First-principles data

We ran r2SCAN on Ti2PdAu (Fm-3m) (on the lattice of Sc2PdAu) and found that its ⟨d$_{NN}$⟩ is 2.893 angstrom and its average distance from the Ti site to its 8 nearest neighbors is 2.893 angstrom. When tetragonal Ca$_3$ZnN$_2$O (P4/mmm) is calculated with LDA, the directionally averaged hole effective mass (harmonic mean) is 0.660 m0, the Hill-averaged shear modulus G$_H$ is 65.83 GPa, the Hill Young's modulus E$_H$ is 164.4 GPa, the C11 is 194.9 GPa and the C12 is 54.22 GPa. When tetragonal AlGe$_2$Sb (I$\bar{4}$2d) (+1.6% biaxial strain in the (001) plane) is calculated with HSE06 (remark: without LO-TO splitting), the highest phonon wavenumber at q = 0 (without LO–TO splitting) is 360 cm-1. We ran PBEsol on orthorhombic HfZrNi$_4$B$_4$ (Cmmm) (+2.4% shear strain between [001] and [010]) and found that its DOS within ~0.2 eV of E$_F$ is 0.537 states/eV per atom, its strain energy is 3.135 meV per atom and its shearing stress (τ) is 4.221 GPa. We ran PBEsol on tetragonal BaScS$_2$F (P4/mmm) and found that its directionally averaged hole effective mass (harmonic mean) is 0.493 m0, its Hill-averaged shear modulus G$_H$ is 47.54 GPa, its Hill Young's modulus E$_H$ is 118.2 GPa, its C11 is 151.9 GPa and its C12 is 39.48 GPa. We ran HSE06 on tetragonal Ba$_3$MgN$_2$O (P4/mmm) and found that its E$_{form}$ is -1.0 eV/atom. When tetragonal Ta$_3$W$_2$Rh (P4/mmm) is calculated with HISS, the V/N is 16 Å3/atom. We ran r²SCAN+D3(BJ)-ATM on InGa2BSb3P (Cm) (+1% biaxial strain in the (010) plane) and found that its V/N is 25 Å3/atom. We ran PBEsol on tetragonal VCuZn$_6$ (P4/mmm) and found that its C33 is 145.1 GPa, its C44 is 72.13 GPa, its polycrystalline Poisson's ratio ν (Hill average) is 0.331, its v$_L$ (polycrystal) is 4.840 km s⁻¹, its polycrystalline transverse sound velocity is 2.433 km s⁻¹ and its Debye temperature (elastic) is 343.6 K. We ran r2SCAN on monoclinic MnIr$_5$ (P2/m) and found that its theoretical band gap is 0.0 eV. We ran PET-MAD-S 1.6 (machine-learned potential) on orthorhombic ZrHfN$_2$ (Pmmn) and found that its V/N is 12 Å3/atom. We ran r2SCAN on hexagonal VCoGe (P6$_3$/mmc) (-1.6% biaxial strain in the (0001) plane) and found that its V/N is 12 Å3/atom. We ran HSE06 on monoclinic Ag$_2$SiSe$_3$ (P2$_1$/c) (-1.2% uniaxial strain along [010]) and found that its V/N is 25 Å3/atom. Experiment gives unstrained SiO2 (amorphous) a refractive index of 1.46 (infrared). Experiment gives unstrained SiO2 (α-quartz, P3121) an exciton binding energy of 0.6 eV (single crystal, approximate, absorption edge minus first exciton peak). When SiO2 (I41/amd) (on the lattice of GeO2) is calculated with HSE06+BSE, the ground-state direct-exciton binding energy is 0.522 eV and the n(589 nm) with excitonic effects is 1.841. We ran MACE-MPA-0 (machine-learned potential) on Ba2MgAu (P3m1) and found that its V/N is 44 Å3/atom. We ran HISS on monoclinic Al$_3$Ga$_2$Sb$_2$As$_3$ (Cm) (-0.5% biaxial strain in the (001) plane) and found that its theoretical lowest direct band-gap energy E$_{dir}$ is 1.933 eV, its strain energy is 0.529 meV per atom and its direction-averaged in-plane stress σ$_{ip}$ (positive for tension) is -0.689 GPa. We ran PET-OMAD-S (machine-learned potential) on PtCu2Al4 (Cmmm) and found that its bulk modulus K is 123 GPa. When KNaTeBr6 (P312) (+0.5% uniaxial strain along [11-20]) is calculated with PBEsol, the orientationally averaged electronic relative permittivity ε$_r$,∞ is 3.538 and the n$_∞$ (orientational average) is 1.881. When monoclinic BaSrCa$_2$S$_8$ (P2) is calculated with r²SCAN+rVV10, the E$_{form}$ is -1.7 eV/atom. As measured, unstrained CaMoO4 (H0_4, I41/a) has a = 5.24, c = 11.46 Å. As measured, unstrained CaMoO4 (I41/a) has a density of 4.255 g/cm³ (single crystal, 298 K). When scheelite-type CaMoO4 (I41/a) (-2% biaxial strain in the (001) plane) is calculated with r2SCAN, the lattice constant a is 5.122 angstrom, the unit cell dimension c is 11.57 angstrom, the mass per unit volume is 4.379 g cm⁻³, the ⟨d$_{NN}$⟩ is 1.878 angstrom, the minimum distance from Ca to its nearest neighbors is 2.405 angstrom and the longest Ca bond length in the first coordination shell is 2.452 angstrom. When trigonal KGaAsH (P3m1) is calculated with LDA, the V/N is 20 Å3/atom. When rhombohedral In$_4$AlN$_5$ (R3m) is calculated with r2SCAN (remark: without LO-TO splitting), the highest phonon wavenumber at q = 0 (without LO–TO splitting) is 761 cm-1. Experimentally, CsMgCl3 (P63/mmc) has a band gap of 8.5 eV. When cubic perovskite CsMgCl3 (Pm-3m) is calculated with HSE06, the theoretical band gap is 5.4 eV. When khatyrkite (Al$_2$Cu) is calculated with PBEsol (remark: without LO-TO splitting), the highest phonon wavenumber at q = 0 (without LO–TO splitting) is 325 cm-1.